trigonal ordered Hf0.5Zr0.5SSe (P3m1) (+1.2% biaxial strain in the (0001) plane) was studied in GLLB-SC, where its electron effective mass equals 0.65 m0.
monoclinic Ir2CoNi5Si8 (Pm) (at 6 GPa) was studied in r2SCAN meta-GGA, where its DOS within ~0.4 eV of EF equals 0.291 states/eV per atom.
Within DFT (PBEsol), hexagonal W6MoN7 (P-6m2) (+2% biaxial strain in the (11-20) plane) is found to have a lattice parameter along the a axis of 2.876 angstrom, a lattice constant c of 20.49 angstrom, a ρ_calc of 14.92 g/cm3, an avg. NN distance rNN of 2.182 angstrom, a minimum distance from N to its nearest neighbors of 2.145 angstrom and a longest center-to-vertex distance in the N coordination polyhedron of 2.276 angstrom.
Within DFT (PBEsol), CsCl-type CaTl is found to have a DOS within ~0.2 eV of EF of 0.485 states/eV per atom, an average Fermi velocity of 9.149 10⁵ m/s, a ħω_p (directional average) of 6.451 eV and an orientation-averaged ρλ product of 11.66 10⁻¹⁶ Ω m².
cubic Sc3La (Fm-3m) was studied in PET-MAD-S 1.6 (machine-learned potential), where its B0 equals 40 GPa.
Tl3BiSe3 (R3m) was studied in GLLB-SC, where its directionally averaged hole effective mass (harmonic mean) equals 0.494 m0.
rhombohedral SrSc2HfO6 (R32) was studied in DFT-LDA (remark: doubtful: it includes the strain energy of another functional's geometry), where its ΔEf equals -3.73 eV atom⁻¹.
orthorhombic TiMoSe4 (Imma) was studied in PET-MAD-S 1.6 (machine-learned potential), where its B0 equals 59 GPa.
tetragonal GaPSe4 (I-4) (-2.4% biaxial strain in the (001) plane) was studied in GLLB-SC, where its directionally averaged hole effective mass (harmonic mean) equals 0.738 m0.
Na2Mn3P2Cl2 (C2/c) was studied in PET-OMat-S (machine-learned potential) (remark: without LO-TO splitting), where its highest Γ-point phonon frequency equals 409 1/cm.
Within r2SCAN meta-GGA, rhombohedral LiNbSe3 (R-3c) (at 4 GPa) is found to have a DOS within ~0.2 eV of EF of 0.129 states/eV per atom.
Ge3Si (R3m) (-2.4% biaxial strain in the (11-20) plane) was studied in DFT (PBE), where its strain energy equals 13.68 meV per atom and its average in-plane stress (tensile positive) equals -4.096 GPa.
rhombohedral LiOsO3 (R-3c) (+1.5% biaxial strain in the (10-10) plane) was studied in DFT (PBE), where its cell volume per atom equals 10.3 Å³ per atom.
Within DFT (PBEsol), monoclinic LaCu2AlO4 (C2/m) (at 10 GPa) is found to have a cell volume per atom of 12.7 Å³ per atom.
monoclinic Ti3NbO8 (P2/m) (-1.5% biaxial strain in the (100) plane) was studied in DFT (PBE) (remark: doubtful), where its longest center-to-vertex distance in the O coordination polyhedron equals 2.034 angstrom.
CaB2SnO6 (R-3) (at 6 GPa) was studied in PET-OMat-S (machine-learned potential), where its cell volume per atom equals 10.9 Å³ per atom. When CaB2SnO6 (R-3) at ambient pressure is measured, the volume is 10.96 Å³/atom (diffraction).
Within DFT (PBEsol), pyrochlore Gd2Mo2O7 (+1% uniaxial strain along [001]) is found to have a cell volume per atom of 12.4 Å³ per atom.
Within DFT (PBE), tetragonal CrFeCuGa (P4mm) (at 8 GPa) is found to have a DOS within ~0.4 eV of EF of 0.801 states/eV per atom and a highest spin magnetic moment among all atomic sites of 2.932 μ_B.
chalcopyrite ZnSiAs2 (-1% biaxial strain in the (001) plane) was studied in PET-OMat-S (machine-learned potential), where its strain energy equals 1.562 meV per atom and its average in-plane stress (tensile positive) equals -1.142 GPa.
tetragonal Co4NiAl5 (P4/m) (-2.4% biaxial strain in the (001) plane) was studied in DFT (PBE), where its calculated band gap equals 0.00 eV.
Within DFT (PBE), tetragonal CrFeB2 (I4_1md) (+1% uniaxial strain along [110]) is found to have a DOS within ~0.2 eV of EF of 0.551 states/eV per atom, a degree of spin polarisation around EF of -17.38 %, a highest spin magnetic moment among all atomic sites of 1.571 μ_B, a strain energy of 1.250 meV per atom and a σ (uniaxial, tension positive) of 4.916 GPa.
Within DFT (PBE), monoclinic ordered Sn0.5Si0.5O2 (C2) (+0.5% uniaxial strain along [010]) is found to have a cell volume per atom of 18.5 Å³ per atom.
Within MACE-MPA-0 (machine-learned potential), tetragonal La2CdGeO6 (P4/mmm) is found to have a ΔEf of -2.30 eV atom⁻¹.
Within r2SCAN meta-GGA, spinel Sn3N4 is found to have a cell volume per atom of 13.2 Å³ per atom.
Within DFT-LDA, rhombohedral CdMnSeTe (R3m) (+2% uniaxial strain along [0001]) (remark: not the ground state; doubtful: the gap is so narrow that the bands may be inverted) is found to have a directionally averaged hole effective mass (harmonic mean) of 0.127 m0.
ecandrewsite (ZnTiO3) was studied in DFT-LDA, where its directionally averaged hole effective mass (harmonic mean) equals 1.405 m0.
orthorhombic ZrCoH3 (Cmcm) was studied in DFT (PBE), where its longest center-to-vertex distance in the Co coordination polyhedron equals 1.766 angstrom.
Within DFT (PBE), tetragonal ordered Sc0.5Ga0.5N (P4/mmm) is found to have a lattice parameter along the a axis of 3.120 angstrom, a lattice constant c of 4.451 angstrom, a ρ_calc of 5.467 g/cm3 and an avg. NN distance rNN of 2.206 angstrom.
rhombohedral Li3Ag3Sn2 (R3m) (+1% uniaxial strain along [1-100]) was studied in rSCAN, where its DOS within ~0.2 eV of EF equals 0.245 states/eV per atom.
hexagonal Sc2CoSiN4 (P-6m2) was studied in PET-OMat-S (machine-learned potential), where its ΔEf equals -0.79 eV atom⁻¹.
TaW2Mo (P2/m) (+2% uniaxial strain along [010], other dimensions held) was studied in SevenNet-0 (machine-learned potential), where its strain energy equals 6.530 meV per atom and its σ (uniaxial, tension positive) equals 6.237 GPa.
Within PET-MAD-S 1.6+D3(BJ) (machine-learned potential), a sheet of PtS2 is found to have a lowest ω_opt(Γ) (< 0 if imaginary) of 283.7 1/cm.